Computed values

1. cubic titanium disulphide (space group Fd-3m): rSCAN cell volume per atom 19.6 Å³/atom [measured: TiS2 (C2/m): volume 39.12 Å³/atom (diffraction)]
2. C40 TiSi2 (space group P6222), at 3 GPa: HSE06 hybrid DFT cell volume per atom 13.6 Å³/atom [measured: TiSi2 (Fddd) at ambient pressure: volume 14.14 Å³/atom (diffraction)]
3. Ti2V2C3 (space group R3m), at 6 GPa: GFN1-xTB (tight binding) cell volume per atom 9.7 Å³/atom
4. trigonal Ga2Al4As3Bi3 (space group P3m1): DFT (PBEsol) cell volume per atom 27.2 Å³/atom
5. tetragonal AuInGeS4 (space group I-4): PET-OMAD-S+D3(BJ) (machine-learned potential) cell volume per atom 22.2 Å³/atom
6. Ag5Ga2 (space group P-1): PET-OMat-S (machine-learned potential) cell volume per atom 17.6 Å³/atom
7. KLiMg3O4 (space group Cm): HSE06 hybrid DFT cell volume per atom 12.3 Å³/atom
8. hexagonal Ti2TaC (space group P63/mmc), P = 20 GPa: r2SCAN meta-GGA cell volume per atom 13.0 Å³/atom
9. tetragonal AgCo2AlTe4 (space group I-42m): DFT-LDA (remark: not the ground state; doubtful) cell volume per atom 25.2 Å³/atom
10. B20 chromium monogermanide, (001) plane strained biaxially by -3%: MACE-MPA-0 (machine-learned potential) cell volume per atom 13.2 Å³/atom
11. rhombohedral carbon bisulfide (space group R-3c), P = 1 GPa: PET-OMat-S+D3(BJ) (machine-learned potential) cell volume per atom 23.4 Å³/atom
12. rhombohedral LaYScAlO6 (space group R3): r2SCAN+rVV10 cell volume per atom 12.3 Å³/atom